With r2SCAN, we obtain for O4 Sn3 (P42/mbc) a highest phonon frequency of 622 cm-1, a mean phonon frequency of 299 cm-1, a Debye temperature of the mean phonon frequency of 573 K, a widest phonon gap of 20 cm-1, a zero point energy of 55.5 meV/atom and an isochoric specific heat at 298 K of 0.339 J/(g K).
In experiments on Cu1 La1 Sb2 (P4/nmm), the Debye temperature is 231 K (with a measured composition of LaCu₀.₉₇Sb₂, from the low-temperature heat capacity, on a single crystal). Calculations on Cu1 La1 Sb2 (P4/nmm) with r2SCAN+rVV10 yield a highest phonon frequency of 176 cm-1, a mean phonon frequency of 111 cm-1, a Debye temperature of the mean phonon frequency of 213 K, a widest phonon gap of 0 cm-1, a zero point energy of 20.6 meV/atom and an isochoric specific heat at 298 K of 0.218 J/(g K).
With r2SCAN+rVV10, we obtain for ordered Hg0.5Cd0.5Te0.5S0.5 (R3m) (remark: may be too low, without LO-TO splitting) a highest phonon frequency of 265 cm-1.
Calculations on InS (R3m) with r2SCAN+rVV10 yield a highest phonon frequency of 324 cm-1, a highest longitudinal phonon frequency at gamma of 316 cm-1, a mean phonon frequency of 183 cm-1, a Debye temperature of the mean phonon frequency of 351 K, a widest phonon gap of 91 cm-1 and a zero point energy of 34.0 meV/atom.
With r2SCAN+rVV10, we obtain for Ba1 Cu2 S1 Se3 Si1 (P1) a highest phonon frequency of 518 cm-1, a highest longitudinal phonon frequency at gamma of 518 cm-1, a mean phonon frequency of 168 cm-1, a Debye temperature of the mean phonon frequency of 322 K, a widest phonon gap of 100 cm-1 and a zero point energy of 31.2 meV/atom.
With r2SCAN, we obtain for Ir1 S2 (Pnma) a highest phonon frequency of 478 cm-1, a mean phonon frequency of 275 cm-1, a Debye temperature of the mean phonon frequency of 528 K, a widest phonon gap of 39 cm-1, a zero point energy of 51.2 meV/atom and an isochoric specific heat at 298 K of 0.249 J/(g K).
Experimentally, F4 Xe1 (P21/c) has a Debye temperature of 122 K (solid, stated as somewhat uncertain). Calculations on F4 Xe1 (P21/c) with r2SCAN+rVV10 yield a highest phonon frequency of 618 cm-1, a highest longitudinal phonon frequency at gamma of 618 cm-1, a mean phonon frequency of 243 cm-1, a Debye temperature of the mean phonon frequency of 466 K, a widest phonon gap of 176 cm-1 and a zero point energy of 45.2 meV/atom.
With r2SCAN, we obtain for Ag1 F6 Ir1 Mg1 (P-31c) a highest phonon frequency of 552 cm-1, a highest longitudinal phonon frequency at gamma of 552 cm-1, a mean phonon frequency of 277 cm-1, a Debye temperature of the mean phonon frequency of 532 K, a widest phonon gap of 47 cm-1 and a zero point energy of 51.6 meV/atom.
Calculations on pyrochlore Er2Ru2O7 with r2SCAN (remark: may be too low, without LO-TO splitting) yield a highest phonon frequency of 729 cm-1.
Calculations on Rb2 Se4 Te1 (C2/m) with r2SCAN+rVV10 yield a highest phonon frequency of 257 cm-1, a mean phonon frequency of 103 cm-1, a Debye temperature of the mean phonon frequency of 198 K, a widest phonon gap of 87 cm-1, a zero point energy of 19.2 meV/atom and an isochoric specific heat at 298 K of 0.277 J/(g K).
With r2SCAN+U, we obtain for cubic CsMnF3 a highest phonon frequency of 434 cm-1, a highest longitudinal phonon frequency at gamma of 395 cm-1, a mean phonon frequency of 191 cm-1, a Debye temperature of the mean phonon frequency of 366 K, a widest phonon gap of 42 cm-1 and a zero point energy of 35.5 meV/atom.
With r2SCAN, we obtain for Ca2 Mg1 S3 (P-3m1) a highest phonon frequency of 369 cm-1, a highest longitudinal phonon frequency at gamma of 369 cm-1, a mean phonon frequency of 208 cm-1, a Debye temperature of the mean phonon frequency of 399 K, a widest phonon gap of 0 cm-1 and a zero point energy of 38.7 meV/atom.
Calculations on CaIn2P2 (R-3m) with r2SCAN+rVV10 yield a highest phonon frequency of 334 cm-1, a highest longitudinal phonon frequency at gamma of 334 cm-1, a mean phonon frequency of 183 cm-1, a Debye temperature of the mean phonon frequency of 351 K, a widest phonon gap of 0 cm-1 and a zero point energy of 34.1 meV/atom.
With r2SCAN+rVV10, we obtain for Ba2FeS3 (Pnma) a highest phonon frequency of 339 cm-1, a highest longitudinal phonon frequency at gamma of 338 cm-1, a mean phonon frequency of 163 cm-1, a Debye temperature of the mean phonon frequency of 313 K, a widest phonon gap of 15 cm-1 and a zero point energy of 30.3 meV/atom.
Calculations on ScPSe2S2 (P-1) with r2SCAN+rVV10 yield a highest phonon frequency of 550 cm-1, a highest longitudinal phonon frequency at gamma of 550 cm-1, a mean phonon frequency of 228 cm-1, a Debye temperature of the mean phonon frequency of 438 K, a widest phonon gap of 111 cm-1 and a zero point energy of 42.5 meV/atom.
With r2SCAN+U, we obtain for KFeMo2O8 (C2/c) a highest phonon frequency of 985 cm-1, a mean phonon frequency of 363 cm-1, a Debye temperature of the mean phonon frequency of 697 K, a widest phonon gap of 332 cm-1, a zero point energy of 67.5 meV/atom and an isochoric specific heat at 298 K of 0.547 J/(g K).
With r2SCAN+U, we obtain for B4 Cr3 Gd1 O12 (R32) a highest phonon frequency of 1427 cm-1, a highest longitudinal phonon frequency at gamma of 1423 cm-1, a mean phonon frequency of 551 cm-1, a Debye temperature of the mean phonon frequency of 1057 K, a widest phonon gap of 208 cm-1 and a zero point energy of 102.5 meV/atom.
With r2SCAN+U, we obtain for Ti5TaO12 (C2/m) (remark: has imaginary modes; may be too low, without LO-TO splitting) a highest phonon frequency of 841 cm-1.
With r2SCAN, we obtain for As1 Ca2 O7 V1 (Cm) a highest phonon frequency of 991 cm-1, a highest longitudinal phonon frequency at gamma of 991 cm-1, a mean phonon frequency of 386 cm-1, a Debye temperature of the mean phonon frequency of 741 K, a widest phonon gap of 298 cm-1 and a zero point energy of 71.8 meV/atom.
Calculations on Al2 Sr1 Te4 (I422) with r2SCAN+rVV10 yield a highest phonon frequency of 371 cm-1, a mean phonon frequency of 148 cm-1, a Debye temperature of the mean phonon frequency of 283 K, a widest phonon gap of 112 cm-1, a zero point energy of 27.5 meV/atom and an isochoric specific heat at 298 K of 0.252 J/(g K).
With r2SCAN, we obtain for O4 Rb2 U1 (I4/mmm) a highest phonon frequency of 780 cm-1, a highest longitudinal phonon frequency at gamma of 766 cm-1, a mean phonon frequency of 240 cm-1, a Debye temperature of the mean phonon frequency of 460 K, a widest phonon gap of 8 cm-1 and a zero point energy of 44.6 meV/atom.
With r2SCAN+rVV10, we obtain for Cu1 Rb2 S4 Ta1 (Fddd) a highest phonon frequency of 439 cm-1, a mean phonon frequency of 173 cm-1, a Debye temperature of the mean phonon frequency of 333 K, a widest phonon gap of 142 cm-1, a zero point energy of 32.3 meV/atom and an isochoric specific heat at 298 K of 0.338 J/(g K).
With r2SCAN, we obtain for M-DyNbO4 a highest phonon frequency of 844 cm-1, a highest longitudinal phonon frequency at gamma of 844 cm-1, a mean phonon frequency of 363 cm-1, a Debye temperature of the mean phonon frequency of 697 K, a widest phonon gap of 38 cm-1 and a zero point energy of 67.6 meV/atom.
With r2SCAN+U, we obtain for Ag1 Ca1 F6 Fe1 (P42nm) a highest phonon frequency of 550 cm-1.